First-principles data

FeCoPtNi (space group Pmmm, No. 47), at 4.5 GPa
functional: MACE-MPA-0 (machine-learned potential)
volume: 12 Å³ per atom

In7GaTe4Se4 (space group Pm, No. 6)
functional: rev-vdW-DF2
volume: 32 Å³ per atom

CuCrC2O6 (space group R-3)
functional: PBE+U
volume: 10 Å³ per atom

GaAl2P2As (space group Imm2)
functional: vdW-DF
volume: 23 Å³ per atom

FeCoB (space group Fmmm, No. 69), -0.8% biaxial strain in the (100) plane
functional: PBEsol
volume: 8 Å³ per atom

MoW2S9 (space group Cmmm, No. 65), at 2 GPa
functional: PBE
volume: 27 Å³ per atom

LiCdH2 (space group P4/mmm)
functional: PBEsol
volume: 11 Å³ per atom

Fe3Pt2Co3 (space group P-4m2)
functional: PBE
volume: 13 Å³ per atom

cubic boron monoarsenide
functional: r2SCAN
volume: 14 Å³ per atom
observed: volume = 13.63 Å³/atom (diffraction)

MgPt (space group P213, No. 198), -1.5% biaxial strain in the (001) plane
functional: PBE
volume: 16 Å³ per atom

CdZn2Te3 (space group P3m1, No. 156), +1% uniaxial strain along [1-100]
functional: bond-order (force field)
volume: 30 Å³ per atom

LaGaSc2O6 (space group R3, No. 146), -2.4% biaxial strain in the (10-10) plane
functional: PET-OMAD-S+D3(BJ) (machine-learned potential)
volume: 12 Å³ per atom

LaNi4Cu (space group P-6m2, No. 187)
functional: PBE
volume: 15 Å³ per atom

SnSi2Ge3 (space group I-4m2)
functional: revPBE
volume: 25 Å³ per atom

Ti8C5 (space group R-3m, No. 166), +3% biaxial strain in the (0001) plane
functional: r2SCAN
volume: 13 Å³ per atom

SnGe3Te4 (space group C2/m)
functional: PET-OMAD-S (machine-learned potential)
volume: 27 Å³ per atom

Zn2SiGeP4 (space group Pc, No. 7), +2.4% biaxial strain in the (010) plane
functional: PET-OMat-S+D3(BJ) (machine-learned potential)
volume: 20 Å³ per atom

MgCr4Se8 (space group R3m)
functional: MACE-MPA-0 (machine-learned potential)
remark: doubtful
volume: 22 Å³ per atom

RuNiCuAl (space group P4mm), +1% uniaxial strain along [001]
functional: SevenNet-0 (machine-learned potential)
remark: doubtful: it relaxed to a cell whose proportions differ from the given one's by over 8%
volume: 13 Å³ per atom

tungstia (space group Im-3, No. 204)
functional: WC
volume: 14 Å³ per atom
observed: WO3 (P21/c): volume = 13.24 Å³/atom (diffraction)

OsGe (space group P213, No. 198)
functional: PBEsol
volume: 15 Å³ per atom

LiMg6InO8 (space group P4/mmm, No. 123), +0.75% biaxial strain in the (110) plane
functional: MACE-MPA-0 (machine-learned potential)
volume: 10 Å³ per atom

CaSrTi2O6 (space group P4mm), -3% biaxial strain in the (001) plane
functional: PBE
volume: 13 Å³ per atom

YLuO3 (space group R-3c, No. 167)
functional: SevenNet-l3i5 (machine-learned potential)
volume: 14 Å³ per atom